Simulation summary

zincochromite (zinc chromite) was studied in MS2 (remark: without LO-TO splitting), where its ω_max(Γ) equals 691 cm-1. Measurements on it find a highest zone-centre phonon of 688 cm⁻¹ (cubic spinel, single crystal, 300 K, Raman scattering).

Within r2SCAN+D4, RbCuZrS3 (space group Cmcm, #63) is found to have a calculated minimum direct band gap of 0.84 eV. Experimentally, RbCuZrS3 (Cmcm) has a band gap of 1.44 eV (diffuse reflectance).

chalcopyrite lithium indium telluride was studied in r2SCAN+D4, where its lattice parameter along the a axis equals 6.457 angstrom and its lattice constant c equals 12.615 angstrom. Measurements on LiInTe2 (I-42d) find a = 6.419, c = 12.486 Å (tetragonal).

Within r2SCAN+D4, beta-lead(II) fluoride is found to have a maximum phonon frequency at Γ with the non-analytical term correction of 323 cm-1 and a long-wavelength LO phonon frequency ωLO of 323 cm-1. When it is measured, the zone-centre LO phonon is 340 cm⁻¹ (fluorite, 100 K).

Ca(OH)2 (space group P-3m1) was studied in HSE06+D3, where its lattice parameter along the a axis equals 3.558 angstrom and its lattice constant c equals 4.749 angstrom. Measurements on it find a = 3.593, c = 4.908 Å (brucite type, 299 K).

Within r2SCAN+rVV10, rutile manganese difluoride is found to have an enthalpy of formation of -2.9 eV per atom. Experimentally, it has a formation enthalpy of -189 kcal/mol (single crystal, 298 K).

Within DFT (r2SCAN), aluminum arsenide is found to have an electronic contribution to the dielectric constant of 8.11. When it is measured, the electronic permittivity is 8.16 (sphalerite, extrapolated to high frequency).

spinel CuV2S4 was studied in BLYP, where its V/N equals 18 A^3/atom.

Within SCAN, K2Sn2S5 (space group C2/c, #15) is found to have an enthalpy of formation of -0.9 eV per atom.

Heusler LiPd2Ge was studied in BLYP, where its longitudinal elastic wave velocity equals 3.90 km s⁻¹, its transverse sound speed cT equals 1.56 km s⁻¹ and its Debye temp. equals 197 K. In the lab, LiPd2Ge (Fm-3m) shows a Debye temperature of 244 K (from the heat capacity's T³ term, on a polycrystal).

SrHI3O9 (space group P2_1/c, #14) was studied in SCAN, where its enthalpy of formation equals -1.0 eV per atom.

magnetite (ferroferric oxide) (space group Fd-3m, #227) was studied in hybrid DFT (HSE06), where its magnetization M equals 0.6 Bohr magnetons per atom. Experimentally, it has a saturation moment per atom of 0.6 μB (spinel, from saturation magnetisation).

thallium selenoiodide (space group P4/mnc, #128) (based on the r²SCAN-rVV10 crystal structure) was studied in hybrid DFT (HSE06), where its calculated bandgap energy equals 1.9 eV. Experimentally, Tl6SeI4 (P4/mnc) has a band gap of 1.86 eV.

hcp magnesium metal (space group P6_3/mmc, #194) was studied in PBE+D3, where its lattice parameter along the a axis equals 3.138 angstrom and its lattice constant c equals 5.094 angstrom. When it is measured, a = 3.209, c = 5.211 Å (hcp, powder, 300 K, X-ray diffraction).

Zn2MoO4(TeO3) (space group P2_1, #4) was studied in r2SCAN+rVV10, where its enthalpy of formation equals -1.7 eV per atom.

Within B3LYP, strontium azide (space group Fddd, #70) is found to have a calculated minimum direct band gap of 5.30 eV.